Calculated properties

W₂BaO₆ in C2/m by r²SCAN+U → compression modulus 91 GPa
YRuBe2B2 in Pbam by DFT-r2SCAN → shear elastic modulus 118 GPa, Young's modulus of elasticity 288 GPa
GeTe in P6₃mc by r²SCAN+D4 → atomic volume 29.6 Å³ per atom [experiment: GeTe (Fm-3m): volume = 27.16 Å³/atom (diffraction)]
Cr3Re2C4 in R3m, (01-12) surface, no spin by DFT-r2SCAN → surface formation energy 3.42 J m-2
ZrPtPb in F-43m, temperature: 900, bands: hse06, carriers: holes, doping: 19 by strained cells' levels (r²SCAN, without spin-orbit coupling) → hole deformation potential 1.6 eV
Ge6Sb3As in Pm, temperature: 300 by r²SCAN+rVV10 → largest principal value of the r2SCAN BTE lattice thermal conductivity tensor at 300 K 20.07 W m-1 K-1, isotropic average of the lattice thermal conductivity tensor at 300 K without isotopic disorder (phonon Boltzmann equation, r2SCAN meta-GGA) 10.95 W m-1 K-1, Γ_4ph/Γ_total of heat-carrying phonons at 300 K (r2SCAN, BTE) 8.0 %, Λ50 at 300 K (phonon BTE, r2SCAN) 110.0 nm, κL along a at 300 K (BTE, r2SCAN) 9.66 W m-1 K-1, κ_lat,b (300 K, BTE, r2SCAN) 20.07 W m-1 K-1
Al₄Zn₇Ag in P-3m1 by DFT-r2SCAN → Drude plasma frequency calculated with r2SCAN 7.81 eV, 300 K resistivity of 8-nm-wide square nanowires calculated with the r²SCAN functional 14.8 μΩ cm, ρph(77 K) from Ziman's formula with r2SCAN 1.31 μΩ cm, Drude transport lifetime τtr at T = 300 K 10.0 fs, phonon-limited (1/ρ)(dρ/dT) at T = 300 K from r2SCAN 0.364 % per K, ratio of the largest to the smallest principal resistivity calculated with r2SCAN 1.83
ReCoSi3 in Pbcn by DFT-r2SCAN → shear elastic modulus 130 GPa, Young's modulus of elasticity 323 GPa